compound, symmetry, system, experiment, method, remark, volume [Å³ per atom]
GePtRu₃Si₂Zr₂, No. 38, -, -, r²SCAN, -, 15.4
Au₃W, No. 194, -, -, PET-OMat-S (machine-learned potential), -, 17.4
Cd₉Li, No. 47, -, -, HISS, -, 21.3
Al2PAs, R3m, -2.4% biaxial strain in the (10-10) plane, -, HSE06, -, 20.9
CrN₅Ti₃V, No. 160, -, -, PBEsol, -, 8.9
AuCuSb₂Sr₄, No. 123, -, -, PBEsol, -, 29.1
Hg₂Pb₃Te₅, No. 166, -, -, PBEsol, -, 30.8
NiCO3, R-3c, -, volume = 8.98 Å³/atom (diffraction), r²SCAN, not the ground state, 8.9
CdHfRh₄Zn₂, No. 123, -, -, r²SCAN, -, 14.9
HfO₈Ta₂V, No. 21, at a pressure of 3 GPa, -, r²SCAN, -, 12.8
ordered Si₀.₄Ge₀.₆, No. 160, -, -, HSE06, -, 21.6
CCuS₂Sb₂, No. 156, -, -, SevenNet-0 (machine-learned potential), doubtful: it relaxed to a cell whose proportions differ from the given one's by over 8%, 18.8
AlNi₈, No. 139, -, -, r²SCAN, -, 10.7
AuCaGa₆, No. 123, at a pressure of 20 GPa, -, PBEsol, -, 16.1
PuSn₃, No. 221, -, volume = 24.81 Å³/atom (diffraction), LDA, not the ground state, 23.5
PbIn2O4, Fd-3m, -, -, BEEF-vdW, -, 16.0
β-Si₂Sr, -, -, volume = 22.63 Å³/atom (diffraction), PBEsol, -, 22.0
GeMg₂Pb₃Sn₂Te₈, No. 12, -, -, HSE06, -, 30.9
CuNiPt₂, No. 2, -, -, r²SCAN, doubtful, 13.3
ordered Cd₂Se₀.₅S₀.₅Po, No. 39, -, -, PET-MAD-S 1.6 (machine-learned potential), -, 32.1
FeNi2S4, C2/m, -, FeNi2S4 (Fd-3m): volume = 15.14 Å³/atom (diffraction), LDA, -, 12.9
ordered GeSe₀.₂₅Te₀.₇₅, No. 6, [100] axis strained uniaxially by -1.6%, -, rev-vdW-DF2, -, 26.5
AgAu₃Pb₄, No. 160, -, -, PBEsol, -, 23.5
Ag₆AlMg, No. 123, -, -, PBEsol, -, 16.6